Calculated properties

We ran r2SCAN+rVV10 on As16S17 (100) (P2, #3) and found that its surface energy γ is 0.1 J/m^2. When orthorhombic Cu2GeSe3 (Imm2) is calculated with r2SCAN, the volume per atom is 22 Å3/atom. In experiments on Cu2GeSe3 (Cc), the volume is 21.48 Å³/atom (293 K, diffraction). When CrFe3 (221) (Pm-3m, #221) is calculated with r2SCAN, the workfunction is 4.5 eV. We ran AFQMC on cohesion (with the RPA's size correction) on Li4CdO3 (Imm2, #44) and found that its auxiliary-field QMC cohesive energy E_coh is 3.75 eV atom⁻¹ and its fraction of the cohesive energy due to electron correlation is 39 %. When HfPd7As2 (I4/mmm, #139) is calculated with r2SCAN+rVV10, the calculated band gap is 0.0 eV. When Zr6PdZn (Pm-3, #200) is calculated with r2SCAN (remark: the magnetic order is undecided), the maximum local moment m_max is 0.06 μ_B, the volume magnetization μ0M is 0.05 T, the absolute DOS spin polarization at EF is 2 % and the FM stabilisation energy against the most favourable competing order is 0.0 meV per magnetic atom. We ran G0W0 with spin-orbit coupling on Ag2HgSnSe2S2 (C2, #5) and found that its calculated band gap is 0.7 eV. We ran HSE06 on Cu2CdGeTe2S2 (C2, #5) and found that its volume per atom is 24 Å3/atom. When Cd2Ge2As3P (C2, #5) (start: r²SCAN, carriers: electrons) is calculated with G0W0 from r2SCAN, the me* (G0W0, lightest direction) is 0.05 mₑ, the largest principal electron effective mass (G₀W₀) is 0.06 mₑ, the G0W0 electron density-of-states effective mass is 0.05 mₑ, the assured DOS mass md* for electrons from G₀W₀ is 0.05 mₑ, the electron Fermi-surface complexity factor from one-shot GW is 0.9 and the assured Fermi surface complexity factor for electrons from G0W0 is 0.9. When Th3Bi2N2 (I4/mmm) is calculated with r2SCAN, the shear modulus is 18 GPa and the Young's modulus of elasticity is 51 GPa. We ran r2SCAN on CuAl2-type FeGe2 (112) and found that its surface energy γ is 1.2 J/m^2. We ran GW (G0W0 from r2SCAN) on Tl2HgSnTe4 (I-42m, #121) and found that its calculated band gap is 0.6 eV.